First-principles data

DFT (PBEsol) predicts that NbRhNi$_{2}$ (P4/mmm) has an elastic-constant Debye temperature T$_{D}$ of 490.2 K. B3LYP predicts that Ga$_{4}$AlAs$_{2}$Sb$_{3}$ (Cm) has an average volume per atom of 27.6 Å³/atom. DFT-LDA gives SrSiO$_{3}$ (R$\bar{3}$) a lowest q = 0 optical phonon frequency ν$_{opt}$ (minus sign if imaginary) of 149.7 cm^-1. DFT (PBEsol) gives Al$_{3}$AsSb$_{2}$ (P3m1) (-0.8% biaxial strain parallel to (0001)) (remark: without LO-TO splitting) a maximum zone-center phonon frequency (no LO-TO splitting) of 357 cm^-1. DFT (r2SCAN) predicts that MgHfZn$_{4}$ (P6/mmm) has a lattice parameter a of 4.303 Å, a lattice constant c of 6.190 Å, a crystal density of 7.769 g/cm3 and a mean nearest-neighbour distance of 2.632 Å. hybrid DFT (HSE06) gives CsAgSnCl$_{6}$ (P312) a lowest q = 0 optical phonon frequency ν$_{opt}$ (minus sign if imaginary) of 24.34 cm^-1. hybrid DFT (HSE06) predicts that Ta$_{10}$CoIr (C2/m) has a calculated band-gap energy of 0.00 eV. PET-OMat-S (machine-learned potential) predicts that MgCd$_{3}$Zn$_{3}$S$_{7}$ (R3m) has a lowest q = 0 optical phonon frequency ν$_{opt}$ (minus sign if imaginary) of 27.47 cm^-1, a κ$_{l}$,avg (300 K) of 7.404 W m-1 K-1, an in-plane (⊥ c) lattice thermal conductivity at 300 K of 7.767 W m-1 K-1, a κ$_{L}$,c(300 K) of 6.676 W m-1 K-1 and a κ$_{l}$,avg (300 K, no isotope scattering) of 7.656 W m-1 K-1. DFT (r2SCAN) predicts that Ba$_{2}$LiO$_{2}$Br (R$\bar{3}$m) (same cell size and shape as Sr$_{2}$LiO$_{2}$Br) has a mean nearest-neighbour distance of 2.205 Å and an average of the 3 shortest interatomic distances from the Ba site of 2.445 Å. PET-OMAD-S (machine-learned potential) gives Ta$_{5}$Mo$_{2}$ (R$\bar{3}$m) a bulk modulus K of 196 GPa. r2SCANh gives Ag$_{2}$SiTe$_{3}$ (Cmc2$_{1}$) a calculated smallest direct gap of 1.385 eV. DFT (r2SCAN) predicts that Zn$_{4}$SbPN$_{6}$ (Cm) has a ΔE$_{f}$ of -0.24 eV per atom. PET-MAD-S 1.6 (machine-learned potential) predicts that Ba$_{2}$N$_{2}$Br (C2/c) (-2.4% strain along [100], no Poisson relaxation) has a lowest q = 0 optical phonon frequency ν$_{opt}$ (minus sign if imaginary) of 68.25 cm^-1. DFT (r2SCAN) gives LaHfNbO$_{6}$ (P$\bar{3}$1c) (+1% biaxial strain in (0001), no Poisson relaxation) (remark: without LO-TO splitting) a maximum zone-center phonon frequency (no LO-TO splitting) of 706 cm^-1. hybrid DFT (HSE06) predicts that Al$_{3}$BN$_{2}$P$_{2}$ (P$\bar{4}$m2) (remark: doubtful: it includes the strain energy of another functional's geometry) has a ΔE$_{f}$ of -0.84 eV per atom. B1WC gives ScAl$_{4}$Sb$_{5}$ (I$\bar{4}$) a calculated band-gap energy of 1.98 eV. PBEsol on HSE06 bands+SOC predicts that ordered Sc$_{0.5}$Al$_{0.5}$N (R$\bar{3}$m) (+1% biaxial strain parallel to (0001)) has a directionally averaged electron mobility at 300 K of 394.6 cm²/(V s), a mean electron mobility in the plane of strain at 300 K of 435.8 cm²/(V s) and a mobility of electrons along the normal to the strained plane at T = 300 K of 312.1 cm²/(V s). hybrid DFT (HSE06) predicts that V$_{4}$N$_{3}$ (I4/mmm) has a D(E) averaged from about 0.2 eV below to about 0.2 eV above E$_{F}$ of 0.269 states/eV per atom. GW (G0W0@LDA) predicts that K3PS3 (R3m) has a calculated band-gap energy of 4.38 eV. GLLB-SC predicts that CuAu-I Ga$_{0.5}$Al$_{0.5}$As (at 8 GPa) has a calculated smallest direct gap of 2.206 eV. HLE17 gives NaBGeO$_{4}$ (I$\bar{4}$) a CBM effective mass of 0.66 m_0. DFT (PBEsol) predicts that GaInAl2O6 (P-3m1) has a lowest q = 0 optical phonon frequency ν$_{opt}$ (minus sign if imaginary) of 96.66 cm^-1, a ⟨ε$_{∞}$⟩ of 3.938, a κ$_{l}$,avg (300 K) of 11.83 W m-1 K-1, an in-plane (⊥ c) lattice thermal conductivity at 300 K of 12.46 W m-1 K-1, a κ$_{L}$,c(300 K) of 10.57 W m-1 K-1 and a κ$_{l}$,avg (300 K, no isotope scattering) of 11.87 W m-1 K-1. DFT (r2SCAN) predicts that NaAcPH (P4/nmm) has a CBM effective mass of 0.38 m_0. hybrid DFT (HSE06) gives ScBa$_{2}$TaO$_{6}$ (Amm2) (same cell size and shape as ScPb$_{2}$TaO$_{6}$) a calculated smallest direct gap of 3.043 eV. As measured, unstrained ScBa2TaO6 (Fm-3m) has a band gap of 4.66 eV (powder, diffuse reflectance).